{"compound": "InGa₃P₂As₂", "space_group": "No. 25", "method": "GLLB-SC", "theoretical smallest direct gap [eV]": 1.298}
{"compound": "PbSiCSn", "space_group": "No. 156", "method": "r²SCAN", "volume [Å³ per atom]": 21}
{"compound": "wurtzite InAs", "system": "+3% (0001) biaxial strain, out-of-plane dimension fixed", "method": "PET-OMAD-S (machine-learned potential)", "energy relative to the unstrained cell [meV/atom]": 18.68, "mean in-plane stress, positive in tension [GPa]": 3.344}
{"compound": "ordered Hf₀.₂₅Ti₀.₇₅Si", "space_group": "No. 6", "method": "PET-OMat-S (machine-learned potential)", "volume [Å³ per atom]": 16}
{"compound": "LiBiHf2O6", "space_group": "C2/m", "system": "+0.8% biaxial strain in the (001) plane", "method": "PBE", "theoretical smallest direct gap [eV]": 3.294}
{"compound": "griceite (LiF)", "system": "uniaxial strain ε = +0.8% along [001]", "method": "PET-OMat-S (machine-learned potential)", "volume [Å³ per atom]": 8, "measured": "unstrained LiF (Fm-3m): volume 8.17 Å³/atom (diffraction)"}
{"compound": "Sn2ZnO3", "space_group": "Cmme", "method": "PBE", "density of states within about 0.4 eV of the Fermi level [states/eV per atom]": 0.045}
{"compound": "LiMgAuSn", "space_group": "No. 216", "system": "fixed LiMgPdSn cell", "method": "PET-OMat-S (machine-learned potential)", "remark": "without LO-TO splitting", "highest zone-center phonon frequency [cm⁻¹]": 322}
{"compound": "Sc2BiAlO6", "space_group": "R3", "method": "r²SCAN", "remark": "doubtful: it includes the strain energy of another functional's geometry", "formation energy [eV per atom]": -3.0}
{"compound": "ullmannite (NiSbS)", "system": "+2.4% (001) biaxial strain, out-of-plane dimension fixed", "method": "PBEsol", "density of states within about 0.4 eV of the Fermi level [states/eV per atom]": 0.463, "energy relative to the unstrained cell [meV/atom]": 14.68, "mean in-plane stress, positive in tension [GPa]": 5.830}
{"compound": "rock salt CdS", "method": "r²SCAN", "theoretical smallest direct gap [eV]": 2.388, "measured": "CdS (greenockite, P63mc): band gap 2.4 eV"}
{"compound": "dhcp Au", "method": "PW91", "remark": "doubtful", "mean Fermi velocity [10⁵ m/s]": 13.20}
{"compound": "Zn₂SnGeO₆", "space_group": "No. 146", "system": "+2% uniaxial deformation along [0001], cell otherwise fixed", "method": "LDA", "mean distance to the nearest neighbour [Å]": 1.943, "shortest distance from O to its first shell of neighbours [Å]": 1.879, "longest distance from O to its first shell of neighbours [Å]": 2.338}
{"compound": "W2Se3Te", "space_group": "P3m1", "system": "+3% biaxial strain in the (0001) plane", "method": "rev-vdW-DF2", "volume [Å³ per atom]": 23}
{"compound": "CdSnO₃", "space_group": "No. 12", "system": "+1% biaxial strain parallel to (010)", "method": "LDA", "energy relative to the unstrained cell [meV/atom]": 1.758, "mean in-plane stress, positive in tension [GPa]": 2.089}
{"compound": "MnTiO₂Br₂", "space_group": "No. 25", "system": "uniaxial strain ε = +2% along [100]", "method": "rev-vdW-DF2", "volume [Å³ per atom]": 19}